Calculated properties

Compound; Symmetry; System; Theory; Remark; Highest phonon wavenumber at q = 0 (without LO–TO splitting) [1/cm]; measured
alpha-MnS; Fm-3m; at 6 GPa; revPBE; "not the ground state; without LO-TO splitting"; 254; MnS (rock salt, Fm-3m) at ambient pressure: highest zone-centre phonon 185 cm⁻¹ (infrared reflectance)
Mo2Se3Te; P3m1; -; MACE-MPA-0+D3(BJ) (machine-learned potential); without LO-TO splitting; 329; -
rhombohedral silver aluminum sulfide AgAlS2; R3m, rhombohedral; -; GGA-PBEsol; without LO-TO splitting; 446; -
rhombohedral zinc tin oxide ZnSnO3; R3m, rhombohedral; +1.2% isotropic strain within the (0001) plane; rev-vdW-DF2; without LO-TO splitting; 555; -
hexagonal lanthanum scandium aluminum oxide La2ScAlO6; P-6m2, hexagonal; -; MACE-MPA-0 (machine-learned potential); without LO-TO splitting; 819; -
cubic strontium lead zirconium oxide Sr2PbZrO6; Fm-3m, cubic; -; SevenNet-0 (machine-learned potential); without LO-TO splitting; 780; -
trigonal In3PBi2; P3m1, trigonal; -; PET-OMat-S (machine-learned potential); without LO-TO splitting; 267; -
hexagonal vanadium niobium carbide VNbC2; P-6m2, hexagonal; -1% isotropic strain within the (0001) plane; GGA-PBEsol; without LO-TO splitting; 666; -
tetragonal CsO2; I4/mmm; -1% biaxial strain in the (001) plane; LDA; without LO-TO splitting; 1204; unstrained CsO2 (I4/mmm): highest zone-centre phonon 1136 cm⁻¹ (single crystal, Raman)
hexagonal intermetallic Sr2Pt5Cd5; P-6m2, hexagonal; -; PET-OMat-S (machine-learned potential); without LO-TO splitting; 223; -
trigonal titanium aluminum nitride TiAlN2; P3m1, trigonal; -; GGA-PBEsol; without LO-TO splitting; 754; -
monoclinic aluminum tantalum niobium oxide Al2TaNbO8; P2, monoclinic; -; MACE-MPA-0 (machine-learned potential); without LO-TO splitting; 797; -
tetragonal thorium antimonide ThSb2; P4/nmm, tetragonal; +0.75% isotropic strain within the (110) plane; PET-OMat-S (machine-learned potential); without LO-TO splitting; 136; -
orthorhombic barium strontium titanium oxide BaSrTi2O6; Amm2, orthorhombic; -; GGA-PBEsol; without LO-TO splitting; 761; -
tetragonal cobalt nickel silicide Co3Ni2Si10; I4/mmm, tetragonal; -; MACE-MPA-0 (machine-learned potential); without LO-TO splitting; 364; -
P-AuBr; -; -3% axial strain in the [100] direction; vdW-DF-cx; without LO-TO splitting; 240; -
cubic potassium chromium silver bromide K2CrAgBr6; Fm-3m, cubic; -; PET-OMat-S (machine-learned potential); without LO-TO splitting; 233; -
TaTiIr2; P4/mmm; -; GGA-PBEsol; without LO-TO splitting; 289; -
In3GaSe3S; P3m1; -3% biaxial strain in the (0001) plane; r²SCAN+rVV10; without LO-TO splitting; 303; -
rhombohedral intermetallic CdAl; R-3m, rhombohedral; -; GGA-PBE; "doubtful: the k-mesh, or the interpolation on it, may be too coarse; without LO-TO splitting"; 173; -
yuanjiangite (AuSn); -; -; PW91; without LO-TO splitting; 155; -
orthorhombic ordered Zr0.5Ti0.5O2; P21212, orthorhombic; -0.5% isotropic strain within the (010) plane; GGA-PBE; without LO-TO splitting; 766; unstrained Zr0.5Ti0.5O2 (alloy, Pbcn): highest zone-centre phonon 799 cm⁻¹ (Raman spectroscopy)
trigonal lanthanum yttrium oxide LaYO3; P-3m1, trigonal; +3.6% isotropic strain within the (0001) plane; r²SCAN; without LO-TO splitting; 555; -
rhombohedral calcium lead platinum oxide CaPbPt3O8; R3m, rhombohedral; -; MACE-MPA-0 (machine-learned potential); without LO-TO splitting; 528; -
wurtzite InAs; P63mc; -; GFN1-xTB (tight binding); without LO-TO splitting; 232; InAs (P63mc): highest zone-centre phonon 217.2 cm⁻¹ (nanostructure, 78 K, Raman scattering)
zircon-type BiVO4; -; -; GGA-PBE; without LO-TO splitting; 837; highest zone-centre phonon 858 cm⁻¹ (Raman)
trigonal ordered MoS0.5Se1.5; P3m1, trigonal; (0001) biaxial strain, ε_∥ = +1.5%, ε_⊥ = 0; PBE+D3(BJ); without LO-TO splitting; 425; -
orthorhombic titanium silicide TiSi; Cmmm, orthorhombic; -; optB88-vdW; without LO-TO splitting; 349; -
trigonal GaAlNP; P3m1, trigonal; -; GGA-PBE; without LO-TO splitting; 647; -
SnCdS2; P4/mmm; +3% uniaxial strain along [100], other dimensions held; r²SCAN; without LO-TO splitting; 188; -
CuAu-ordered Al0.5Ga0.5N; -; +2% isotropic strain within the (001) plane; PET-MAD-S 1.6+D3(BJ) (machine-learned potential); without LO-TO splitting; 680; -
CsCuH2O2; C2; -; MACE-MPA-0+D3(BJ) (machine-learned potential); without LO-TO splitting; 3556; -